r2SCAN run on Zr3WN6 in Cmc21 finished: r2SCAN Boltzmann-transport lattice thermal conductivity κ_l along the best-conducting direction at room temperature = 7.74 W/m-K
r2SCAN run on BaCu2O2 in I4_1/amd, no. 141 finished: r2SCAN Boltzmann-transport lattice thermal conductivity κ_l along the best-conducting direction at room temperature = 3.17 W/m-K
r2SCAN run on CdBeTe2 in I-42d, no. 122 finished: r2SCAN Boltzmann-transport lattice thermal conductivity κ_l along the best-conducting direction at room temperature = 6.74 W/m-K
r2SCAN+rVV10 run on Ga2Te2Se in Cc, no. 9, temperature: 300 finished: r2SCAN Boltzmann-transport lattice thermal conductivity κ_l along the best-conducting direction at room temperature = 3.85 W/m-K, isotope-pure κ_ph at room temperature, averaged over directions (BTE, r2SCAN) = 3.26 W/m-K, four-phonon contribution to the total scattering rate of heat-carrying phonons at room temperature (BTE, r2SCAN) = 14.8 %, cutoff MFP giving half of the total lattice thermal conductivity at room temperature by the BTE with the r2SCAN meta-GGA = 73.1 nm, lattice thermal conductivity along the a axis at room temperature from the Boltzmann transport equation with r2SCAN = 3.04 W/m-K, r2SCAN lattice thermal conductivity κ_L in the b direction at room temperature from the phonon Boltzmann equation = 2.94 W/m-K
r2SCAN run on YBiO3 in R3c, no. 161 finished: r2SCAN Boltzmann-transport lattice thermal conductivity κ_l along the best-conducting direction at room temperature = 3.42 W/m-K
r2SCAN+rVV10 run on CdIn2SnP4 in I-42m, no. 121, temperature: 300 finished: r2SCAN Boltzmann-transport lattice thermal conductivity κ_l along the best-conducting direction at room temperature = 26.51 W/m-K, isotope-pure κ_ph at room temperature, averaged over directions (BTE, r2SCAN) = 27.42 W/m-K, four-phonon contribution to the total scattering rate of heat-carrying phonons at room temperature (BTE, r2SCAN) = 19.4 %, cutoff MFP giving half of the total lattice thermal conductivity at room temperature by the BTE with the r2SCAN meta-GGA = 458.5 nm, lattice thermal conductivity along the a axis at room temperature from the Boltzmann transport equation with r2SCAN = 26.51 W/m-K, r2SCAN lattice thermal conductivity κ_L in the b direction at room temperature from the phonon Boltzmann equation = 26.51 W/m-K
r2SCAN run on YWN2 in P-1, no. 2, temperature: 300 finished: r2SCAN Boltzmann-transport lattice thermal conductivity κ_l along the best-conducting direction at room temperature = 16.22 W/m-K, isotope-pure κ_ph at room temperature, averaged over directions (BTE, r2SCAN) = 13.84 W/m-K, four-phonon contribution to the total scattering rate of heat-carrying phonons at room temperature (BTE, r2SCAN) = 3.0 %, cutoff MFP giving half of the total lattice thermal conductivity at room temperature by the BTE with the r2SCAN meta-GGA = 45.0 nm, lattice thermal conductivity along the a axis at room temperature from the Boltzmann transport equation with r2SCAN = 16.21 W/m-K, r2SCAN lattice thermal conductivity κ_L in the b direction at room temperature from the phonon Boltzmann equation = 13.19 W/m-K
r2SCAN+rVV10 run on RbSbBrF3 in P-1, no. 2 finished: r2SCAN Boltzmann-transport lattice thermal conductivity κ_l along the best-conducting direction at room temperature = 0.81 W/m-K
r2SCAN run on CdBeS2 in Pna2_1, no. 33 finished: r2SCAN Boltzmann-transport lattice thermal conductivity κ_l along the best-conducting direction at room temperature = 8.37 W/m-K, lattice thermal conductivity enhancement on isotopic purification at room temperature (r2SCAN) = 2.73 %
r2SCAN run on LuGaO3 in P6_3cm, no. 185 finished: r2SCAN Boltzmann-transport lattice thermal conductivity κ_l along the best-conducting direction at room temperature = 17.25 W/m-K
r2SCAN run on PtSnS in Pca2_1, no. 29 finished: r2SCAN Boltzmann-transport lattice thermal conductivity κ_l along the best-conducting direction at room temperature = 14.98 W/m-K
r2SCAN+rVV10 run on Cs2HfS3 in Cmcm, no. 63 finished: r2SCAN Boltzmann-transport lattice thermal conductivity κ_l along the best-conducting direction at room temperature = 1.24 W/m-K, increase in lattice thermal conductivity on isotopic purification at room temperature (dispersion-corrected r2SCAN) = 1.47 %
r2SCAN run on Mg8ZnN6 in P63/mcm finished: r2SCAN Boltzmann-transport lattice thermal conductivity κ_l along the best-conducting direction at room temperature = 8.66 W/m-K
r2SCAN run on CuCdAlTe3 in C222_1, no. 20, temperature: 300 finished: r2SCAN Boltzmann-transport lattice thermal conductivity κ_l along the best-conducting direction at room temperature = 4.99 W/m-K, isotope-pure κ_ph at room temperature, averaged over directions (BTE, r2SCAN) = 4.41 W/m-K, four-phonon contribution to the total scattering rate of heat-carrying phonons at room temperature (BTE, r2SCAN) = 16.8 %, cutoff MFP giving half of the total lattice thermal conductivity at room temperature by the BTE with the r2SCAN meta-GGA = 126.8 nm, lattice thermal conductivity along the a axis at room temperature from the Boltzmann transport equation with r2SCAN = 3.37 W/m-K, r2SCAN lattice thermal conductivity κ_L in the b direction at room temperature from the phonon Boltzmann equation = 4.70 W/m-K
r2SCAN run on Ga2SnO4F2 in Pnma finished: r2SCAN Boltzmann-transport lattice thermal conductivity κ_l along the best-conducting direction at room temperature = 6.56 W/m-K
r2SCAN run on dolomite calcium magnesium dicarbonate in R-3, no. 148, temperature: 300 finished: r2SCAN Boltzmann-transport lattice thermal conductivity κ_l along the best-conducting direction at room temperature = 7.58 W/m-K, isotope-pure κ_ph at room temperature, averaged over directions (BTE, r2SCAN) = 7.19 W/m-K, four-phonon contribution to the total scattering rate of heat-carrying phonons at room temperature (BTE, r2SCAN) = 14.0 %, cutoff MFP giving half of the total lattice thermal conductivity at room temperature by the BTE with the r2SCAN meta-GGA = 17.6 nm, lattice thermal conductivity along the a axis at room temperature from the Boltzmann transport equation with r2SCAN = 7.58 W/m-K, r2SCAN lattice thermal conductivity κ_L in the b direction at room temperature from the phonon Boltzmann equation = 7.58 W/m-K [experiment: thermal conductivity 4.7 W/(m K) (dolomite, single crystal, in the basal plane, 298 K)]
r2SCAN run on YAl3N4 in Cm, no. 8 finished: r2SCAN Boltzmann-transport lattice thermal conductivity κ_l along the best-conducting direction at room temperature = 43.20 W/m-K
r2SCAN run on ScAsTe in Pnma, no. 62 finished: r2SCAN Boltzmann-transport lattice thermal conductivity κ_l along the best-conducting direction at room temperature = 5.76 W/m-K, lattice thermal conductivity enhancement on isotopic purification at room temperature (r2SCAN) = 1.2 %
r2SCAN run on chalcopyrite copper gallium ditelluride in I-42d, no. 122, temperature: 300 finished: r2SCAN Boltzmann-transport lattice thermal conductivity κ_l along the best-conducting direction at room temperature = 11.89 W/m-K, isotope-pure κ_ph at room temperature, averaged over directions (BTE, r2SCAN) = 12.13 W/m-K, four-phonon contribution to the total scattering rate of heat-carrying phonons at room temperature (BTE, r2SCAN) = 14.9 %, cutoff MFP giving half of the total lattice thermal conductivity at room temperature by the BTE with the r2SCAN meta-GGA = 173.4 nm, lattice thermal conductivity along the a axis at room temperature from the Boltzmann transport equation with r2SCAN = 11.89 W/m-K, r2SCAN lattice thermal conductivity κ_L in the b direction at room temperature from the phonon Boltzmann equation = 11.89 W/m-K [experiment: thermal conductivity 7.4 W/(m K) (300 K)]
r2SCAN+rVV10 run on CdAlSbTe in R3m, no. 160 finished: r2SCAN Boltzmann-transport lattice thermal conductivity κ_l along the best-conducting direction at room temperature = 9.09 W/m-K
r2SCAN+rVV10 run on Ga5P3Se3 in Pmm2, no. 25 finished: r2SCAN Boltzmann-transport lattice thermal conductivity κ_l along the best-conducting direction at room temperature = 17.55 W/m-K
r2SCAN run on Ca3Al2As4 in C2/c, no. 15 finished: r2SCAN Boltzmann-transport lattice thermal conductivity κ_l along the best-conducting direction at room temperature = 2.30 W/m-K
r2SCAN run on BaZnCl4 in Pbcn finished: r2SCAN Boltzmann-transport lattice thermal conductivity κ_l along the best-conducting direction at room temperature = 0.94 W/m-K
r2SCAN+rVV10 run on CoPSe (cobalt phosphoselenide) in Pbca, no. 61 finished: r2SCAN Boltzmann-transport lattice thermal conductivity κ_l along the best-conducting direction at room temperature = 28.91 W/m-K